## NiB, (001) film, ~9 Å thick
LDA results
density of states within about 0.2 eV of the Fermi level: 0.283 states/eV per atom

## Tl2O, N substituting for O in a sheet, on 1 of 12 sublattice sites
LDA results
net spin moment of the cell: 1 μB
largest spin moment on one atom: 0.497 μB

## rock-salt SnTe [Fm-3m]
PBEsol results
volume: 31.1 Å³ per atom
experiment: volume = 31.11 Å³/atom (diffraction)

## beta-GaS, neutral S antisite on the Ga site, supercell of 32 atoms
HSE06@PBE results
calculated widest gap near the Fermi level: 1.111 eV
calculated gap between filled and empty levels: 0.876 eV
net spin moment of the cell: 1 μB
largest spin moment on one atom: 0.278 μB
experiment: undoped GaS (P63/mmc): band gap = 2.5 eV

## inverse spinel Cd2SnO4 [Imma], neutral interstitial Cd, supercell of 28 atoms
PBEsol results
remark: doubtful
net spin moment of the cell: 0.227 μB
largest spin moment on one atom: 0.036 μB

## VSnO4 [Cmmm]
LAK results
density of states within about 0.4 eV of the Fermi level: 0.046 states/eV per atom
spin polarisation near the Fermi level: 100 %
largest spin moment on one atom: 1.019 μB

## orthorhombic WMo(010) surface [Cmmm], 9.0 Å thick
LDA results
remark: doubtful
density of states within about 0.2 eV of the Fermi level: 0.971 states/eV per atom

## orthorhombic Pt2GeSi [Pmn2_1], Ga substituting for Ge, dopant: Ga, 12.5%
PBEsol results
density of states within about 0.4 eV of the Fermi level: 0.250 states/eV per atom

## Cu3Al2 [C2/m]
PBE results
density of states within about 0.2 eV of the Fermi level: 0.224 states/eV per atom

## trigonal MgCdSSe [P3m1]
MACE-MPA-0 (machine-learned potential) results
formation energy: -0.98 eV per atom

## tetragonal GeSc2S4 [I-4m2]
LDA results
calculated band gap: 0.51 eV

## 1T-SnSSe, sheet, 2 layers thick
PBE+D3 results
hole mass (harmonic mean over directions): 0.399 m_e

## LaRu2Si2 [I4/mmm]
PBEsol results
density of states within about 0.4 eV of the Fermi level: 0.487 states/eV per atom

## hexagonal Tl2VCS(11-20) surface [P-6m2], 5.2 Å thick
PBEsol results
net magnetic moment: 0.20 μB per atom

## rhombohedral LuGaAl2O6 [R3]
LDA results
volume: 9.7 Å³ per atom

## post-perovskite CaPtO3, neutral Ca antisite on the Pt site, pure-element reservoirs, 30-atom supercell
r2SCAN results
remark: doubtful: it includes the strain energy of another functional's geometry
formation energy: -2.71 eV